Simulation summary

strontium lutetium sulfide (SrLu2S4) in Pnma by r²SCAN+rVV10 => mass per unit volume 5.77 g cm⁻³, E_hull (compound itself excluded from the hull) -60 meV atom⁻¹, cohesion energy 5.77 eV/atom [measured: density = 5.84 g/cm³ (CaFe2O4 type, X-ray density)]
titanium niobium carbide (Ti2Nb2C3) in C2/m by r2SCAN => volume 12.1 Å³/atom
manganese scandium oxide (MnSc2O4) in Fd-3m by r²SCAN+U => volume 12.3 Å³/atom
AuInAl intermetallic in F-43m by r2SCAN => mass per unit volume 9.00 g cm⁻³, E_hull (compound itself excluded from the hull) 88 meV atom⁻¹, cohesion energy 3.45 eV/atom, total DOS at the Fermi energy 0.28 per eV per atom
Cd2TeO5 in C2/c by PBE0 => electronic dielectric constant 3.91, lowest optical phonon frequency at Γ 39 cm^-1, highest Γ-point phonon frequency including LO–TO splitting 787 cm^-1
NdYI3 in C2/m by r²SCAN+rVV10 => shear modulus 10 GPa, Young's modulus 25 GPa
lithium strontium aluminum germanide (Li2SrAl2Ge2) in R-3m by r2SCAN => shear modulus 40 GPa, Young's modulus 96 GPa
Y3InN in Pm-3m by r²SCAN, harmonic => min ω_opt(Γ) (r2SCAN, < 0 if imaginary) 114 cm^-1, r2SCAN maximum zone-center phonon frequency without the nonanalytic correction 404 cm^-1, softest cell-doubling zone-boundary phonon in r2SCAN (imaginary frequencies given as negative) 64 cm^-1, r2SCAN imaginary soft-mode frequency (most negative value, 0 if none) 0 cm^-1, highest r2SCAN phonon frequency 445 cm^-1, centre of gravity of the r²SCAN vibrational density of states 188 cm^-1
LaSnBO5 in P3_1 by HSE06 => computed energy band gap 4.55 eV
ZrGeO4 in I41/a by r²SCAN with independent particles and HSE06's gap, where absorption reaches 1 per μm (remark: by direct transitions alone, 0.25 eV above the indirect gap) => photon energy at which the absorption coefficient reaches 1 μm⁻¹ 6.03 eV
ordered ZnSn0.5Si0.5As2 in I-4 by Boltzmann equation in r²SCAN => Wigner coherence term as a fraction of the total lattice thermal conductivity at 300 K (r2SCAN, Boltzmann transport) 0.59 %, ratio of maximum to minimum directional lattice thermal conductivity at 300 K from the Boltzmann transport equation with the r2SCAN functional 1.03, κ_lat along the lowest-conductivity axis (T = 300 K, BTE, r²SCAN) 14.70 W/m·K, mean phonon Γ/ω at 300 K (r2SCAN BTE) 0.63 %, average κL at 300 K (BTE, r2SCAN) 15.00 W/m·K
tungsten germanide (W5Ge3) in I4/mcm, (1 0 0)-oriented surface by r2SCAN => surface energy σ 1.49 J/m²
magnesium tungsten nitride (Mg3WN4) in Pmn2_1 by r2SCAN => shear modulus 62 GPa, Young's modulus 160 GPa
CaGe2O5 in Pbam by r2SCAN => computed Kane energy parameter of the lowest vertical band-to-band transition 0.00 eV
FeN in F-43m by r²SCAN, quasi-harmonic to first order => direction-averaged linear expansion coefficient αL(300 K) computed with the r2SCAN functional 1.3 10⁻⁶/K, r²SCAN mean coefficient of linear thermal expansion (CLTE) between 300 and 1000 K 2.51 10⁻⁶/K, r2SCAN Grüneisen parameter γ at 300 K 0.23, thermal pressure coefficient αK_T at 300 K calculated with r²SCAN 0.67 MPa/K
gadolinium tungsten oxide (Gd6WO12) in R-3 by r²SCAN, with HSE06's ε∞ => highest Γ-point phonon frequency including LO–TO splitting 784 cm^-1, maximum refractive index n over all polarization directions 2.05
sodium platinum oxide (Na2PtO2) in Immm by r2SCAN => r2SCAN-BTE κl ∥ a at 300 K 47.49 W/m·K, b-axis κl at T = 300 K obtained by solving the BTE with the r²SCAN functional 9.68 W/m·K, phonon thermal conductivity along the c axis at 300 K from r2SCAN Boltzmann transport calculations 6.67 W/m·K, phonon MFP at 50% of cumulative κL at 300 K from the Boltzmann transport equation with r2SCAN 49.6 nm, mean κ_lat at 300 K with no phonon–isotope scattering (r2SCAN phonon BTE) 21.39 W/m·K, proportion of heat-carrying phonon scattering due to four-phonon interactions in an r2SCAN BTE calculation at 300 K 12.7 %
monoclinic bismuth oxide, temperature: 300, grain: 20 by Boltzmann equation in PET-MAD, on a structure that the potential relaxed and DFT didn't => coherence fraction κC/κL at 300 K (MLIP, BTE) 22.75 %, relative contribution of four-phonon processes to the scattering of heat-carrying modes at 300 K, from the Boltzmann transport equation with a machine-learned potential 9.2 %, phonon mean free path at which the normalized cumulative κL reaches 0.5 (BTE with an MLFF, T = 300 K) 13.3 nm, κ_lat (a axis, 300 K, MLIP-BTE) 1.86 W/m·K, bb component of the lattice thermal conductivity tensor at 300 K (BTE with MLIP force constants) 1.40 W/m·K, lattice thermal conductivity along the c axis at 300 K (BTE, MLIP) 1.87 W/m·K
Sr2Ti6O13 in C2/m by r2SCAN => shear modulus 64 GPa, Young's modulus 167 GPa
ordered ZnSe0.8S0.2 in I-4 by r2SCAN => computed energy band gap 2.01 eV [measured: ZnSe0.8S0.2 (P63mc): band gap = 2.84 eV (nanostructure, UV-vis absorption edge)]
Sr2GdCu2TaO8 in I4/mcm by r²SCAN+U => computed Eg (direct) 1.73 eV, computed band gap including spin-orbit coupling 1.31 eV
calcium cobalt iridium oxide (Ca3CoIrO6) in R-3c by HSE06 => computed energy band gap 1.64 eV
Rb2S (rubidium sulfide) in Pnma by vdW-DF-cx => magnetic moment per atom 0.00 Bohr magnetons per atom
Hf2Pd3Hg intermetallic in P4mm by the bands' velocities (r²SCAN, with PBEsol's spin-orbit correction) => plasma energy ħω_p (r2SCAN) 3.51 eV
hexagonal close-packed zinc by vdW-DF-cx => computed energy band gap 0.00 eV [measured: band gap = 0 eV (a metal, no gap)]
CoAs2O6 in P-31m, (0001) surface by r2SCAN => surface energy σ 0.89 J/m²
Hf2Sn intermetallic in Pnma by G₀W₀@r²SCAN => G0W0 electron lifetime at 2 eV 5.5 fs, electron inelastic mean free path λ at 2 eV in the G0W0 approximation 1.8 nm, electron inelastic mean free path λ at 5 eV in the G0W0 approximation 0.4 nm, τh at 2 eV (G₀W₀) 4.1 fs, inelastic mean free path (IMFP) of 2 eV holes from G₀W₀ 1.0 nm
Zr5CuBi3 intermetallic in P6_3/mcm by r²SCAN+rVV10 => volume 21.7 Å³/atom [measured: volume = 22.81 Å³/atom (293 K, diffraction)]
AgAsO4 in C2/c by HSE06 => computed Eg (direct) 2.83 eV
Ba2AgInO4 in P4/mmm by AMSET without the carriers' screening of phonons (r²SCAN's bands fitted to HSE06's, with spin-orbit coupling) => μh (AMSET, 600 K) 5 cm²/(V s), AMSET power factor S²σ at optimal hole doping at 600 K 2.2 μW/(cm K²), p-type Seebeck coefficient S (10¹⁹ cm⁻³, 600 K, AMSET) 357 μV K⁻¹, maximum p-type thermoelectric figure of merit at 600 K (assumed κL) 0.12, AMSET hole mobility along the second-best axis at 600 K 8 cm²/(V s), inverse hole lifetime due to polar phonons in the impurity-free crystal at 600 K 487.3 per ps
barium calcium silicide (BaCaSi) in Pnma by Boltzmann equation in the hybrid HSE06 => coherence (tunnelling) conductivity normalised to total κL at 300 K (HSE06 + BTE) 5.85 %, highest-to-lowest directional ratio of lattice thermal conductivity κl at 300 K obtained by solving the BTE with HSE06 1.25, HSE06-BTE phonon thermal conductivity at 300 K, minimised over all directions 1.79 W/m·K, HSE06 average phonon linewidth-to-frequency ratio at 300 K 2.0 %, direction-averaged lattice thermal conductivity κ_lat at 300 K from the HSE06 phonon BTE 1.98 W/m·K
barium zinc arsenide (Ba2Zn2As3) in C2/m by r2SCAN => shear modulus 32 GPa, Young's modulus 78 GPa